Ta (Im-3m) was studied in PBEsol, where its volume equals 17.7 Å³/atom. As measured, it has a volume of 18.01 Å³/atom (diffraction).
Within PET-OMAD-S+D3(BJ) (machine-learned potential), ZnSiN2 (P3m1) is found to have an elastic constant C44 of 71.07 GPa, a Poisson's ratio (Hill average) of 0.287, a longitudinal speed of sound in a polycrystal of 8.033 km/s, a transverse speed of sound in a polycrystal of 4.387 km/s and an elastic Debye temperature of 670.4 K.
As2Ga5InN4 (Cm, #8) (+3% uniaxial strain along [010]) was studied in MACE-MPA-0 (machine-learned potential), where its energy relative to the unstrained cell equals 3.788 meV/atom and its uniaxial stress, positive in tension equals 2.586 GPa.
Within PBEsol, an isolated sheet of platinum(IV) selenide (PtSe2) is found to have an electron affinity of 4.37 eV.
AgCo2Cu2 (R3m, #160) was studied in PBE, where its formation energy equals 0.26 eV/atom.
Within PW91, chalcopyrite copper gallium ditelluride (-1.6% biaxial strain in the (001) plane) is found to have an energy relative to the unstrained cell of 3.173 meV/atom and a mean in-plane stress, positive in tension of -1.183 GPa.
Within PBEsol, mercury(II) telluride (HgTe) (P6_3/mmc, #194) is found to have a longitudinal speed of sound in a polycrystal of 2.740 km/s, a transverse speed of sound in a polycrystal of 1.147 km/s and an elastic Debye temperature of 127.8 K. In the lab, HgTe (F-43m) shows a longitudinal speed of sound of 2.76 km/s (298 K). In the lab, HgTe (sphalerite, F-43m) shows a Debye temperature of 141 K.
Within PW91, NbO2SeSr (P4/mmm, #123) is found to have a density of states within about 0.2 eV of the Fermi level of 0.309 states/eV per atom.
Within PBEsol, AsCaFe2P (P3m1, #156) (at 4 GPa) is found to have a density of states within about 0.2 eV of the Fermi level of 0.865 states/eV per atom and a largest spin moment on one atom of 1.482 μB.
Within r2SCAN+D3(BJ), cadmium dichloride (CdCl2) (R-3m, #166) (+0.75% biaxial strain in the (0001) plane) is found to have a strain normal to the (0001) plane of -0.753 %.
B1 carborundum (+3.6% uniaxial strain along [111]) was studied in PBE (remark: without LO-TO splitting), where its highest zone-center phonon frequency equals 335 cm-1. Experimentally, unstrained SiC (3-layer polytype, F-43m) has a highest zone-centre phonon of 795 cm⁻¹ (Raman).
Within PET-OMAD-S (machine-learned potential), cubic SrTiO3 (Pm-3m) (+2.4% biaxial strain in the (110) plane, other dimensions held) is found to have a lowest optical phonon at the zone centre (negative if imaginary) of -197.7 cm⁻¹.